DFT results

- orthorhombic gallium monoxide (GaO) (Pbca): the study of doping limits (r²SCAN, against HSE06's band edges) Fermi-level limit for hole doping, measured upward from the top of the valence band -0.10 eV, n-type doping limit below the conduction band minimum -0.55 eV
- orthorhombic VFe3B4 (Pmmn): r²SCAN D_calc 6.55 g/cm^3, energy relative to competing phases 31 meV atom⁻¹, atomisation energy per atom 5.85 eV atom⁻¹, total density of states (TDOS) at E_F 0.42 per eV per atom
- orthorhombic lutetium borate (LuBO3) (Pnma): r²SCAN volume per atom 11 A^3/atom [expt.: LuBO3 (R-3c): volume = 11.31 Å³/atom (diffraction)]
- (001)-oriented monoclinic CuAu5Tl3As4P2 surface (P21/m), slab: large: r²SCAN energy of hydrogen adsorption with the regularized-restored SCAN (r²SCAN) functional 0.21 eV, E_ads of CO (r2SCAN) -0.53 eV, r2SCAN adsorption energy of H relative to that of CO 0.74 eV
- (001)-oriented triclinic Zr11VO24 surface (P1): r²SCAN+U (remark: with the H2O split) ΔE_ads(H2O) at a metal/metalloid cation site -1.46 eV, ΔΔE_ads(CO − H2O) at a metal/metalloid ion site 0.98 eV
- orthorhombic Cu2CdSnTe2Se2 (Fmm2): r²SCAN+rVV10 shear modulus 21 GPa, tensile modulus 55 GPa
- trigonal Mg7Ru2O9 (P-31m): r²SCAN shear modulus 109 GPa, tensile modulus 273 GPa
- (101)-oriented tetragonal Na4MoO4Te surface (P-42m), against: GaAs: DD-RSH-CAM, as a correction to r²SCAN+rVV10 E_vac − E_VBM (DD-RSH-CAM) 5.50 eV, depth of the DD-RSH-CAM conduction band minimum below the vacuum level 1.13 eV
- monoclinic BaAl2Te4 (P2/m): HSE06 calculated min. direct gap 2.59 eV, calculated SOC-corrected band gap 2.13 eV
- cubic Sc12Co6Pb (Im-3): r²SCAN E_form -0.2 eV atom⁻¹
- tetragonal Ba3OSe2 (P4/nmm): HSE06 volume per atom 32 A^3/atom
- NiIn4 (Cmce), (110) surface, no spin: r²SCAN+rVV10 surface energy 0.7 J m-2
- rhombohedral GaAl6Sb7 (R3): HSE06 calculated E_gap 1.7 eV
- (121)-oriented orthorhombic Zr2NbGe2 surface (Immm): r²SCAN work function φ 4.0 eV
- monoclinic Rh2SnTe (P21): r²SCAN+rVV10 E_form -0.3 eV atom⁻¹
- orthorhombic BaLaCuS3 (Pnma): r²SCAN E_form -2.0 eV atom⁻¹